First-principles data

crystal  space group  case  observed  method  remark  result
Ga5AlAs2Sb4  No. 6  Hg replacing Al, 1 in 4  -  mBEEF  -  calculated gap between filled and empty levels 0.000 eV
IrBiO4  No. 2  neutral Ir on the Bi site, 36-atom cell, from the pure elements  -  GGA-PBEsol  -  formation energy 3.1 eV
Zr6Ga2Al  -  (10-10)-oriented slab, about 13 Å thick (on the ordered crystal's own axes), with Si for the outermost Ga  -  WC  -  calculated band gap 0.0 eV
TiCoCu2  No. 69  -  -  LDA  -  density of states within about 0.4 eV of the Fermi level 0.437 states/eV per atom
Mn2CoO6  No. 162  atomically thin sheet, 2 layers  -  r2SCAN+D3(BJ)  -  largest spin moment on one atom 2.684 μB
Co3Pd5Ni2  P3m1  Rh substituting for Co (site 2 of 3), 16.7% Rh  -  GGA-PBEsol  -  density of states within about 0.4 eV of the Fermi level 1.286 states/eV per atom; spin polarisation near the Fermi level -51.01 %; net spin moment of the cell 16.15 μB; largest spin moment on one atom 2.026 μB
Sc3Zr5N8  No. 166  -  -  SOGGA  -  density of states within about 0.4 eV of the Fermi level 0.272 states/eV per atom
Hg2Zn2STe3  Cm  neutral Zn-on-Hg antisite (next to 2 S and 2 Te), 32-atom cell, from the pure elements  -  r²SCAN  -  formation energy -0.9 eV
(100)-oriented Li2EuGeS4 surface  No. 121  6.5 Å film  bulk Li2EuGeS4 (I-42m): band gap 2.54 eV  GGA-PBEsol  -  calculated band gap 0.5 eV
CdSn2As2  No. 166  Mg replacing Cd, 25% Mg  -  LDA  -  density of states within about 0.4 eV of the Fermi level 0.292 states/eV per atom
Co2NiCu  No. 119  -  -  r²SCAN  -  density of states within about 0.4 eV of the Fermi level 0.830 states/eV per atom; spin polarisation near the Fermi level -68.02 %; largest spin moment on one atom 2.094 μB
(100)-oriented Ca5LaN4 surface  No. 12  15.2 Å film  -  HSE  -  calculated band gap 0.0 eV
PdCuAl2  No. 123  neutral Cu vacancy defect, 32-atom cell, from the pure elements  -  r²SCAN  -  formation energy 0.5 eV
CsIBrF  No. 139  -  -  HISS  -  hole mass (harmonic mean over directions) 1.815 m_e
Sr2Ir2CuSi3  Amm2  (010) surface, 6.3 Å film  -  r²SCAN  -  work function 3.7 eV
MgY2Pd3Al4  No. 115  Pt replacing Pd (8-fold site), 1 in 12  -  MS-PBEl  -  density of states within about 0.4 eV of the Fermi level 0.565 states/eV per atom
Fr9Bi2Sb  No. 71  -  -  r²SCAN  -  energy of mixing from Fr3Bi and Fr3Sb in the Fm-3m structure 0.201 meV/atom
ZrRu  No. 63  -  ZrRu (Pm-3m): formation enthalpy -150 kJ/mol (calorimetry)  PET-OMAD-S (machine-learned potential)  -  formation energy -0.5 eV per atom
RhGeO4  Cmmm  -  -  GGA-PBEsol  -  formation energy -1.3 eV per atom
K5CoSeO2  P4/mmm  neutral Co vacancy, 36-atom cell, from the pure elements  -  r2SCAN+rVV10  -  formation energy 2.5 eV
(110)-oriented Ca8Ga2Si surface  No. 12  9.9 Å film  -  WC  doubtful: it includes the strain energy of another functional's geometry  surface energy 0.8 J/m²
Ta3Mo2Fe  P4/mmm  (110) surface, 6.7 Å film  -  GGA-PBEsol  -  surface energy 3.0 J/m²
Hf5ZrN6  No. 8  neutral N vacancy defect (site 4 of 6), 36-atom cell, from the pure elements  -  MACE-MPA-0 (machine-learned potential)  -  formation energy 3.3 eV
(100)-oriented Ba2ScO4 surface  No. 139  4.1 Å film  -  WC  doubtful: it includes the strain energy of another functional's geometry  surface energy 0.8 J/m²
LaScPd6  No. 123  neutral Sc on the La site, 32-atom cell, from the pure elements  -  PET-MAD-S 1.6 (machine-learned potential)  -  formation energy -0.1 eV
TaNb14Rh  No. 123  neutral Rh on the Nb site (site 5 of 5), 32-atom cell, from the pure elements  -  r²SCAN  -  formation energy -0.9 eV
(11-20)-oriented Ta3AsP2 surface  No. 187  9.9 Å film  -  LDA  -  work function 4.6 eV
thiospinel NiCo2S4  -  neutral S on the Ni site, 28-atom cell  -  r2SCAN-L  -  density of states within about 0.4 eV of the Fermi level 0.594 states/eV per atom
Mo3S3Se2Te  No. 1  neutral O interstitial defect, 36-atom cell  -  HISS  -  calculated widest gap near the Fermi level 1.429 eV; calculated gap between filled and empty levels 1.429 eV
Cr2AlC  R-3m  (11-20) surface, 8.4 Å film  bulk Cr2AlC (MAX phase): band gap 0 eV (metallic, no gap)  HSE12s  -  calculated band gap 0.0 eV
YGaN2  No. 156  -  -  TM  -  formation energy -0.9 eV per atom
ordered Hf0.5Ti1.5Pt3Ni3  No. 42  -  -  MACE-MPA-0 (machine-learned potential)  -  formation energy -0.7 eV per atom